DFT results

Q: What does r2SCAN give for HfTi2SnO7 in Cm?
A: The energy of formation is -2.99 eV/atom.

Task: estimate the HSE06 result for AgHg$_2$O$_4$P in Pbam.
Answer: calculated band gap 2.35 eV

Q: What does r2SCAN give for GaN$_2$Ti$_3$ in P6$_3$/mmc?
A: The net moment is 0.00 μB/atom.

Task: estimate the Boltzmann equation in the hybrid HSE06 result for GeS$_2$ in I$\bar{4}$2d (temperature: 300).
Answer: mean lattice thermal conductivity in HSE06 at 300 K 7.8 W/(m K), lattice thermal conductivity in its worst direction at 300 K by the Boltzmann equation in HSE06 7.20 W/(m K), ratio of the best direction's lattice thermal conductivity to the worst's at 300 K by the Boltzmann equation in HSE06 1.24, mean width of the phonons, as a share of their frequency, at 300 K by the Boltzmann equation in HSE06 0.64 % and share of the lattice thermal conductivity that is tunnelling between modes at 300 K by the Boltzmann equation in HSE06 1.05 %

Q: What does Boltzmann equation in r2SCAN give for AlCr$_2$Ga$_2$La$_3$O$_{12}$ in I4$_1$/acd (temperature: 300)?
A: The mean width of the phonons, as a share of their frequency, at 300 K by the Boltzmann equation in r2SCAN is 1.22 % and the share of the lattice thermal conductivity that is tunnelling between modes at 300 K by the Boltzmann equation in r2SCAN is 7.71 %.

Q: What does r2SCAN give for BCuS$_4$Sr in P4$_2$/mnm?
A: The shear modulus is 14 GPa and the Young's modulus is 37 GPa.

Task: estimate the r2SCAN+rVV10 result for Ca$_2$Cl$_2$Te$_5$Y$_4$ in R$\bar{3}$m.
Answer: volume 28.6 Å³/atom

Task: estimate the r2SCAN result for wurtzite LaN in P6$_3$mc.
Answer: largest coupling of a longitudinal thickness vibration 21.4 %, largest longitudinal piezoelectric strain coefficient 82.8 pC/N, largest longitudinal piezoelectric stress coefficient 1.99 C/m², largest transverse coefficient e31,f of a clamped film 2.13 C/m², largest longitudinal piezoelectric voltage coefficient 233.9 mV m/N and largest harvesting figure e31,f²/ε 19.7 GPa

Task: estimate the r2SCAN result for Ga$_2$O$_4$Sr in P2$_1$.
Answer: net moment 0.00 μB/atom

Task: estimate the r2SCAN+D4 result for GaSeSi in R$\bar{3}$m.
Answer: bulk modulus 39 GPa

Task: estimate the r2SCAN result for MgO$_4$Ta$_2$ in Pnnm.
Answer: net moment 0.00 μB/atom

Q: What does GW (G0W0@r2SCAN) give for CsNiCl3-type Br$_3$CdCs?
A: The calculated band gap is 5.20 eV.
Experiment gives it an optical gap of 4.1 eV (experimental value quoted from earlier work).

Task: estimate the a photodiode's simulation (drift-diffusion, with HSE06's gap and carriers and r2SCAN's spectrum) result for Ca$_2$PbSe$_4$Sr in P4/mmm (wavelength: 980, thickness: 1000, diameter: 20, bias: 1, gap: HSE06, bands: hse06).
Answer: photodiode bandwidth 19.62 GHz, quantum efficiency at 980 nm 100 %, bandwidth-efficiency product 19.58 GHz and saturation current density 1691.6 A/cm²

Task: estimate the r2SCAN+U result for Li$_2$Mn$_5$O$_{10}$ in P$\bar{1}$.
Answer: density 4.26 g/cm³ and energy above competing phases 50 meV/atom

Task: estimate the HSE06 result for ordered In$_{1.5}$Ga$_{0.5}$O$_3$ in R$\bar{3}$.
Answer: calculated least direct gap 3.12 eV, calculated band gap with spin-orbit coupling 3.03 eV, density 6.97 g/cm³ and energy above competing phases 26 meV/atom

Q: What does r2SCAN+U give for Ni4V2O9 in P-3c1?
A: The net moment is 0.00 μB/atom.

Q: What does the spin-polarised Bethe-Salpeter equation (on G0W0's levels from HSE06) give for AlF$_{12}$OsSr$_2$ in R$\bar{3}$?
A: The energy of the lowest d-d exciton by the Bethe-Salpeter equation is 4.44 eV.

Task: estimate the a learned potential, on a structure that the potential relaxed and DFT didn't result for GaHNbTi$_2$ in Cmcm.
Answer: volume by a learned potential, on a structure that it relaxed and DFT didn't 13.50 Å³ per atom, formation energy by a learned potential, on a structure that it relaxed and DFT didn't -0.358 eV per atom and energy above rivals by a learned potential, on a structure that it relaxed and DFT didn't 49 meV per atom

Task: estimate the HSE06 result for CsCuPSe$_3$ in P2$_1$/c.
Answer: calculated band gap 2.43 eV

Q: What does r2SCAN+U give for LiCuO2 in Fd-3m?
A: The energy of formation is -1.25 eV/atom.

Task: estimate the r2SCAN+rVV10 result for ordered Ge$_{0.5}$Si$_{0.5}$O$_2$ in Cmmm.
Answer: volume 8.5 Å³/atom

Task: estimate the r2SCAN+rVV10, for the best-conducting or the mean polarisation result for Mg2PdAgGeSb in Pmm2.
Answer: energy of the lowest plasmon for the best-conducting or the mean polarisation 2.17 eV

Task: estimate the phonons alone in r2SCAN, at 300 K result for AlCoFeSi in F$\bar{4}$3m (spin-orbit: if heavy).
Answer: phonon-limited resistivity at 300 K in r2SCAN, with any correction for spin-orbit coupling 6.30 μΩ cm and mean free path of electrons at 300 K in r2SCAN, with any correction for spin-orbit coupling 84.8 nm

Task: estimate the r2SCAN+DMFT at 600 K with no U on the anions, paramagnetic, at long wavelengths result for columbite-type NiO$_6$V$_2$.
Answer: long-wave refractive index by DMFT 2.67

Task: estimate the r2SCAN0 result for Hf$_3$Na$_2$O$_8$ in P2$_1$/m.
Answer: calculated least direct gap 5.78 eV, density 5.75 g/cm³ and energy above competing phases 148 meV/atom

Q: What does HSE06 give for Ca$_7$Li$_2$Mg$_{12}$P$_{12}$S$_2$ in P3m1?
A: The energy of formation is -1.18 eV/atom.

Task: estimate the r2SCAN, with independent particles result for Bi$_2$Hf$_5$Ir in I4/mcm.
Answer: film's extinction coefficient k at 193 nm 2.54, film's refractive index n at 193 nm 1.97 and thickness for an optical density of 3 at 193 nm 41 nm

Q: What does r2SCAN+U with the gap of HSE06, with independent particles give for NiO$_6$Pd$_3$ in Pbam (gap: HSE06, wavelength: 337, period: 93, width: 28, height: 138)?
A: The film's refractive index n at 337 nm is 3.09 and the film's extinction coefficient k at 337 nm is 2.24.

Task: estimate the r2SCAN result for HfIr$_2$Sb$_2$Zr in P$\bar{4}$m2.
Answer: net moment 0.00 μB/atom

Task: estimate the r2SCAN, quasi-harmonic to first order result for samarium scandate in Pnma, No. 62.
Answer: mean linear thermal expansion at 300 K by r2SCAN 7.6 10⁻⁶/K, mean linear thermal expansion from 300 to 1000 K by r2SCAN 8.9 10⁻⁶/K, mean Grüneisen parameter at 300 K by r2SCAN 1.52 and thermal pressure coefficient at 300 K by r2SCAN 3.95 MPa/K

Q: What does Boltzmann equation in the hybrid HSE06 give for Ga$_2$KP$_3$Zn in Ama2 (temperature: 300)?
A: The mean lattice thermal conductivity at 300 K by the Boltzmann equation in HSE06 is 1.97 W/(m K), the lattice thermal conductivity in its worst direction at 300 K by the Boltzmann equation in HSE06 is 1.69 W/(m K), the ratio of the best direction's lattice thermal conductivity to the worst's at 300 K by the Boltzmann equation in HSE06 is 1.47, the mean width of the phonons, as a share of their frequency, in HSE06 at 300 K is 3.7 % and the share of the lattice thermal conductivity that is tunnelling between modes at 300 K by the Boltzmann equation in HSE06 is 14.23 %.

Q: What does HSE06 give for Ca$_2$GePbTe$_4$ in Pm?
A: The calculated band gap is 1.39 eV.